HISS run on Y2Cu4As5 (I4/mmm), +0.8% strain applied along the [110] axis finished: calculated Eg = 0.0 eV
r2SCAN-L run on C15 NbCo2 finished: average volume per atom = 13 Å^3/atom; vs measured: volume = 12.95 Å³/atom (diffraction)
mTASK run on Sr4Au3Sb (I4/mmm) finished: mean density of states in a window of roughly ±0.2 eV centred on EF = 0.466 states/eV per atom
PBEsol run on SrZrN2 (I-42d), under 3 GPa pressure finished: average volume per atom = 17 Å^3/atom
MACE-MPA-0 (machine-learned potential) run on La2TaNbO8 (P2) finished: average volume per atom = 14 Å^3/atom
PET-OMAD-S+D3(BJ) (machine-learned potential) run on TaNb2VN4 (Pmm2), ε_biax = +2% in the (001) plane finished: E_strain = 17.03 meV/atom, mean in-plane stress σ∥ (positive = tensile) = 13.48 GPa
PBEsol run on NiCuAl (Imma) finished: average volume per atom = 12 Å^3/atom
PBEsol run on CuMn2InTe4 (I-42m) finished: calculated minimum vertical band gap = 0.897 eV
r²SCAN run on Fe4Pt3Pd2 (C2/m) finished: mean density of states in a window of roughly ±0.2 eV centred on EF = 0.624 states/eV per atom, spin polarisation near the Fermi level = -62.91 %, maximum site-projected spin moment = 3.246 Bohr magnetons
vdW-DF2 run on CoHgF2 (R-3m), collinear uudd ordering finished: magnetic moment per atom = 0.0 μ_B/atom
HSE06 run on double perovskite Ba2MgMoO6 finished: calculated Eg = 3.4 eV; vs measured: band gap = 2.7 eV (powder, diffuse reflectance)
M05-2X run on RbGdTe2 (R-3m), on the lattice of RbCeTe2 finished: magnetic moment per atom = 1.8 μ_B/atom
PBEsol run on In4AlP3As2 (Imm2) finished: onset of the high-absorption region (α ≥ 10/μm) = 1.921 eV, reflectance at 589 nm = 40.53 %, RI at 589 nm = 4.352, optical extinction coefficient at a wavelength of 589 nm = 0.792, RI at 193 nm = 1.096, optical extinction coefficient at a wavelength of 193 nm = 2.497
PBEsol run on Sc2AlN3 (Cmc2_1) finished: conduction-band effective mass = 0.48 m_0
PBEsol run on BaCa2Al (Cmcm), fixed BaCa2Sn cell finished: ΘD (elastic) = 182.2 K
PET-OMAD-S (machine-learned potential) run on Sn5C (Fmmm) finished: average volume per atom = 30 Å^3/atom